r²SCAN gives In2GaAlO6 [Cm, monoclinic] (remark: doubtful: it includes the strain energy of another functional's geometry) a ΔEf of -2.15 eV atom⁻¹. GGA-PBEsol predicts that MnCoNi2 [Pmmm, orthorhombic] (remark: not the ground state; doubtful) has a wavenumber of the lowest-lying optical phonon at the Brillouin zone centre (negative if imaginary) of 161.1 cm^-1. GGA-PBE predicts that neutral interstitial H in Pd (27-atom supercell, elemental reference states) (remark: doubtful: it includes the strain energy of another functional's geometry) has a ΔEf of 0.04 eV. HSE06@PBE gives a 2D sheet of rhombohedral WS2 (layer number N = 1) a calculated energy gap of 2.45 eV. In experiments on WS2 (R3m), the optical gap is 2.0 eV (nanostructure, 1 layer, 295 K, photoluminescence). GGA-PBE predicts that the Rb2PtC2(11-20) surface [P-3m1, trigonal] (thickness t = 11.0 Å) has a surface energy γ of 0.29 J/m^2. GGA-PBEsol gives a Sb atom occupying a Te lattice site (next to 4 Mg) in MgCdHgTe3 [P3m1, trigonal] (1 in every 24 substituted) (remark: doubtful: the moment doesn't fit the electron count, so bands are partly filled on this k-mesh) a net spin magnetization integrated over the cell of 0.556 μ_B and a largest single-site spin moment (m_max) of 0.117 μ_B. BLYP gives Ge substituting for Al (next to 6 Al, 4 Cu and 4 Ru) in Ru2Cu3Al5 [C2/m] (20% Ge) a mean density of states in a window of roughly ±0.4 eV centred on EF of 0.290 states/eV per atom. PBE+D3(BJ) predicts that a 2D sheet of NbWSe4 [Pmmn, orthorhombic] (layer number N = 1) has a mean density of states in a window of roughly ±0.2 eV centred on EF of 0.590 states/eV per atom. GGA-PBEsol predicts that In substituting for Ge in Mg2SnGeO6 [R3] (1 in 4) has a cell length a of 5.177 Å, a lattice parameter c of 13.97 Å, a ⟨d⟩ from the doped site to its 6 NNs of 2.147 Å and a change in cell volume per atom of 2.701 %. GGA-PBEsol predicts that In4GaP2Sb3 [Cm, monoclinic] has a V/N of 29.4 Å3/atom. MACE-MPA-0 (machine-learned potential) gives GeSiCSn [P3m1, trigonal] a V/N of 18.7 Å3/atom. r²SCAN predicts that a neutral Al antisite on the Cu site in TiCuAl4 [Cmmm, orthorhombic] (simulation box of 24 atoms) has a mean density of states in a window of roughly ±0.4 eV centred on EF of 0.471 states/eV per atom.